First-principles data

* Li2Sn2C3 (R3m): DFT-PBEsol V/N 13.9 Å³/atom
* Al1 Ga1 In2 O6 (Cm, monoclinic), biaxially strained by +3% in the (100) plane: DFT-PBEsol V/N 11.7 Å³/atom
* Fe1 Rb1 Te2 (C2/c, monoclinic), biaxially strained by +1.5% in the (100) plane: DFT-PBE V/N 36.7 Å³/atom
* defect chalcopyrite HgGa2S4 (I-4, tetragonal): r2SCAN+rVV10 V/N 22.4 Å³/atom [observed: volume 22.21 Å³/atom (diffraction)]
* FeAl (Pm-3m): revPBE V/N 12.2 Å³/atom [observed: volume 12.32 Å³/atom (diffraction)]
* ordered Ge0.375Si0.625 (Pm, monoclinic), -2.4% axial strain in the [100] direction: DFT-PBE V/N 21.3 Å³/atom
* S4 Sn1 V1 (P-6m2, hexagonal): PBE+D3(BJ) V/N 18.9 Å³/atom
* cubic perovskite KMnF3 (Pm-3m, cubic): PET-OMat-S (machine-learned potential) V/N 15.5 Å³/atom [observed: volume 14.65 Å³/atom (293 K, diffraction)]
* Cu2 In3 Ni2 Sn1 (Pmm2, orthorhombic): DFT-PBE V/N 17.5 Å³/atom
* Ru1 S3 Sr1 (Pm-3m, cubic): MS2 V/N 21.2 Å³/atom
* PtSn4 (Ccce): DFT-PBEsol V/N 23.3 Å³/atom [observed: volume 23.39 Å³/atom (diffraction)]
* ordered Mg0.5Zn0.5O (P-3m1, trigonal), +1.2% axial strain in the [11-20] direction: r2SCAN+D3(BJ)-ATM V/N 9.5 Å³/atom
* ordered Cd0.5Zn0.5O (P3m1, trigonal), at 10 GPa: DFT-PBEsol V/N 12.9 Å³/atom
* Br1 N1 Ta1 (P-3m1, trigonal): PBE+D3(BJ) V/N 17.3 Å³/atom
* Mg1 S1 Se2 Zn2 (P-3m1, trigonal): DFT (LDA) V/N 17.5 Å³/atom
* rock-salt VC: DFT-r2SCAN V/N 8.9 Å³/atom [observed: volume 9.14 Å³/atom (diffraction)]
* ordered W0.5Mo1.5N (Imm2, orthorhombic): DFT-PBEsol V/N 11.9 Å³/atom
* Al6 Fe1 P4 Sm2 (R-3m, rhombohedral): DFT-PBE V/N 18.7 Å³/atom
* cubic perovskite SrSnO3: r2SCAN+rVV10 V/N 13.3 Å³/atom [observed: SrSnO3 (Pnma): volume 13.07 Å³/atom (diffraction)]
* LiMnO2 (Fddd): PBE+U V/N 9.6 Å³/atom [observed: LiMnO2 (Pmmn): volume 9.17 Å³/atom (diffraction)]
* FeB-type TiSi (Pnma), +2.25% biaxial strain in the (001) plane: DFT-r2SCAN V/N 15.3 Å³/atom
* O2 Sn1 (C2/c, monoclinic): optB88-vdW V/N 16.7 Å³/atom [observed: O2 Sn1 (P42/mnm): volume 11.92 Å³/atom (diffraction)]
* Na6MnO4 (P63mc): DFT-PBEsol V/N 13.5 Å³/atom
* ordered Si0.1Ge0.9 (Imm2, orthorhombic), biaxially strained by -0.5% in the (100) plane: DFT-PBEsol V/N 22.5 Å³/atom
* Co3 Ni1 Si8 (R-3m, rhombohedral): DFT-PBE V/N 13.1 Å³/atom
* tetragonal MoGe2, biaxially strained by -0.5% in the (001) plane: DFT-PBE V/N 15.6 Å³/atom [observed: unstrained MoGe2 (Pnma): volume 15.65 Å³/atom (diffraction)]
* ordered Sn0.0625Ge0.0625Si0.875 (Amm2, orthorhombic): SevenNet-0 (machine-learned potential) V/N 21.2 Å³/atom
* ordered Zr0.25Ti0.75O2 (P-4m2, tetragonal), -1.5% axial strain in the [110] direction: rigid-ion Morse (force field) V/N 12.2 Å³/atom
* Ag5CuSn2 (Pmm2), -4.5% uniaxial strain along [100]: MACE-MPA-0 (machine-learned potential) V/N 18.5 Å³/atom
* Sn3Ge7 (R3m): DFT-PBEsol V/N 26.9 Å³/atom
* Mg4 O8 Sn1 Zr1 (F-43m, cubic): DFT-r2SCAN V/N 11.3 Å³/atom
* Mo2 Re1 Se8 W1 (Pmm2, orthorhombic), biaxially strained by -2% in the (010) plane: optB88-vdW V/N 20.8 Å³/atom